Calculated properties

Formula, Space group, Case, measured, Functional, Remark, Result
AlPSiS, P3m1, "sheet, 2 layers", -, HSE06+D3, doubtful: two programs disagree under rVV10, electron band mass 0.74 m_e
monoclinic SnPbRb2GeSe4, Cm, -, -, r2SCAN, -, calculated band-gap energy 1.08 eV
CsCl-type AuSc, -, "(110)-oriented surface, film thickness 14.2 Å", -, PBEsol, -, surface energy γ 1.29 J m⁻²
tetragonal Pt14FeTa, P4/mmm, "v_{Pt}^{0} (site 3 of 5), supercell size: 32 atoms, reference: pure elements", -, PBEsol, -, ΔEf 1.94 eV
orthorhombic Si2GeSn, Ama2, -, -, r2SCAN, -, B0 68 GPa
BaCuO6I, P312, -, -, PBEsol, -, largest single-site spin moment (m_max) 0.905 μ_B
monoclinic HgAg2GeS2Se2, C2, "Ga_{Hg}, 1-in-4 replacement", -, PBEsol, doubtful, net spin magnetisation per cell 0.214 μ_B; largest single-site spin moment (m_max) 0.019 μ_B
cubic HfYBa2O6, Fm-3m, "Y_{Ba}^{0}, supercell size: 40 atoms, reference: pure elements", -, r²SCAN+rVV10, -, ΔEf -1.09 eV
ZrNiCuAl, F-43m, -, -, EAM (force field), -, atomic volume 15.0 Å3/atom
trigonal Al3CuMg3Ge2, P31m, -, -, r2SCAN, -, unit-cell edge length a 6.671 Å; lattice constant c 4.023 Å
orthorhombic InMgCa, Pnma, "(001)-oriented surface, film thickness 8.7 Å", -, HSE06, doubtful: it includes the strain energy of another functional's geometry, surface energy γ 0.82 J m⁻²
Ca4PdN2, Cmcm, "Ba substituting for Ca (4-fold site), 1 in 16", -, LDA, doubtful: it includes the strain energy of another functional's geometry, substitutional energy 0.81 eV
Pb2STe, P1, "Se substituting for S (site 2 of 3), 1 in 6", -, vdW-DF3-opt2, doubtful: it includes the strain energy of another functional's geometry, substitutional energy 0.12 eV
monoclinic AuYSrSe3, P2_1/m, "(010)-oriented surface, film thickness 6.1 Å", -, HSE06, -, surface energy γ 0.74 J m⁻²
rhombohedral Ti5Sc3N8, R-3m, -, -, HISS, -, DOS within ~0.4 eV of EF 0.268 states/eV per atom
tetragonal BiYSe, P4/nmm, "(100)-oriented surface, film thickness 6.3 Å", -, r2SCAN, -, average nearest-neighbour interatomic distance 2.902 Å; vertical distance between the film's topmost and bottommost nuclei 4.785 Å; shortest interatomic contact 2.717 Å
Sr2MnSi2O7, P-421m, "neutral O vacancy (site 1 of 3), 48-atom cell", -, HSE06, -, calculated largest energy gap near the Fermi level 4.202 eV; calculated highest occupied to lowest unoccupied eigenvalue gap 4.202 eV; net spin magnetisation per cell 20 μ_B; largest single-site spin moment (m_max) 4.264 μ_B
orthorhombic AlLa, Cmcm, "Cd_{Al} (4-fold site), doped with 25% cadmium", -, PBEsol, -, DOS within ~0.4 eV of EF 0.740 states/eV per atom
TaSn2TiS8, -, nanosheet, -, HSE06, -, DOS within ~0.4 eV of EF 0.152 states/eV per atom
tetragonal InIr2Ti, P4/mmm, "v_{Ti}^{0}, supercell size: 32 atoms, reference: pure elements", -, HSE06, doubtful: it includes the strain energy of another functional's geometry, ΔEf 4.10 eV
hexagonal cesium vanadium trichloride, P6_3/mmc, "(11-20)-oriented surface, film thickness 14.4 Å", -, HSEsol, not the ground state, VBM depth below vacuum 4.63 eV
rhombohedral AlPtLa2, R3m, "(11-20)-oriented surface, film thickness 9.1 Å", -, r2SCAN, -, average nearest-neighbour interatomic distance 2.774 Å; vertical distance between the film's topmost and bottommost nuclei 7.069 Å; shortest interatomic contact 2.515 Å
YScPd, P-62m, "(10-10) surface, 18.3 Å film", -, r²SCAN+SOC, doubtful: it includes the strain energy of another functional's geometry, surface energy γ 1.26 J m⁻²
orthorhombic PdRa2O3, Immm, "(100)-oriented surface, film thickness 7.9 Å", -, r²SCAN+D3(BJ)-ATM, -, surface energy γ 1.06 J m⁻²
monoclinic Zn4Mg4S7Se, Pm, "v_{S}^{0} (site 7 of 7), supercell size: 32 atoms, reference: pure elements", -, LDA, doubtful: it includes the strain energy of another functional's geometry, ΔEf 4.40 eV
InRuSc, -, "thin (10-10)-oriented layer, ~11 Å thick, indexed on the ordered crystal's axes, outermost In replaced by Cd", -, v2-sregTM, -, WF 4.12 eV
tetragonal ZnRh3La2P4, P-4m2, "v_{P}^{0} (site 2 of 3), supercell of 30 atoms", -, HSEsol, -, DOS within ~0.4 eV of EF 0.305 states/eV per atom
ZnPSeS2, C2/m, "sheet, 1 layer", -, r²SCAN+D4, -, E_f -0.48 eV atom⁻¹
HoTiGe, P4/nmm, -, "ordered moment 10 μB (for Ho, at 2 K, by neutron diffraction, on a powder)", mBEEF, -, DOS within ~0.2 eV of EF 2.217 states/eV per atom; spin polarization around the Fermi energy -64.40 %; largest single-site spin moment (m_max) 3.647 μ_B
rhombohedral Pt2Ti2GeSi, R3m, -, -, HISS, -, C13 118.7 GPa; C33 332.7 GPa; C44 73.14 GPa; polycrystalline Poisson's ratio ν (Hill average) 0.311
brownmillerite In2Sr2O5, -, -, -, HISS, -, calculated largest energy gap near the Fermi level 3.022 eV; calculated highest occupied to lowest unoccupied eigenvalue gap 3.022 eV
trigonal CuLiNaF6, P312, "(11-20)-oriented surface, film thickness 5.0 Å", -, HSE03, doubtful: this k-mesh is coarse for a metal, electron affinity (EA) 6.52 eV